Simulation summary

Calculations on monoclinic InCuCl4 (space group P2/m) with PBE+D3(BJ) yield a volume per atom of 22.8 A^3/atom.

Calculations on orthorhombic TiZrBa2O6 (space group Pmm2) (+2% biaxial strain in the (001) plane) with WC yield a volume per atom of 14.2 A^3/atom.

With SevenNet-l3i5 (machine-learned potential), we obtain for B2 FeCo a volume per atom of 11.5 A^3/atom. When it is measured, the volume is 11.66 Å³/atom (diffraction).

With GGA-PBEsol, we obtain for orthorhombic WMnSi2 (space group Amm2) a volume per atom of 12.9 A^3/atom.

Calculations on monoclinic SnSSe (space group Cm) (-2.4% biaxial strain in the (100) plane) with PET-OMAD-S+D3(BJ) (machine-learned potential) yield a volume per atom of 21.8 A^3/atom.

With PET-OMat-S (machine-learned potential), we obtain for In2PAs (space group P-4m2) (-2% biaxial strain in the (100) plane) a volume per atom of 27.3 A^3/atom.

Calculations on orthorhombic SnWNb2Se8 (space group Imm2) with LDA yield a volume per atom of 22.1 A^3/atom.

Calculations on tetragonal AlB3N4 (space group P-4m2) with GFN1-xTB (tight binding) yield a volume per atom of 7.2 A^3/atom.

Calculations on CrMn2Ni3P3 (space group Amm2) with PET-OMat-S (machine-learned potential) yield a volume per atom of 11.5 A^3/atom.

With AM05, we obtain for orthorhombic Li2ClBr (space group Amm2) a volume per atom of 20.7 A^3/atom.

With GGA-PBEsol, we obtain for cubic Ni2FeO4 (space group Fd-3m) (+0.5% biaxial strain in the (001) plane) (remark: doubtful) a volume per atom of 9.1 A^3/atom.

Calculations on tetragonal Ni2Fe3 (space group P4/mmm) (+2% biaxial strain in the (001) plane) with PET-OMat-S (machine-learned potential) yield a volume per atom of 11.5 A^3/atom.

With SevenNet-l3i5 (machine-learned potential), we obtain for cubic Sc4ZnMgO8 (space group F-43m) (+1.2% uniaxial strain along [001]) a volume per atom of 12.3 A^3/atom.

With PET-OMAD-S (machine-learned potential), we obtain for tetragonal germanium oxide (at 4 GPa) a volume per atom of 9.3 A^3/atom. Measurements on GeO2 (P42/mnm) at ambient pressure find a volume of 9.22 Å³/atom (diffraction).

With GGA-PBEsol, we obtain for orthorhombic TiHfSn2O6 (space group Amm2) (-2.4% uniaxial strain along [001]) a volume per atom of 13.1 A^3/atom.

With GGA-PBE, we obtain for LaRuSi3 (space group I4mm) a volume per atom of 18.2 A^3/atom.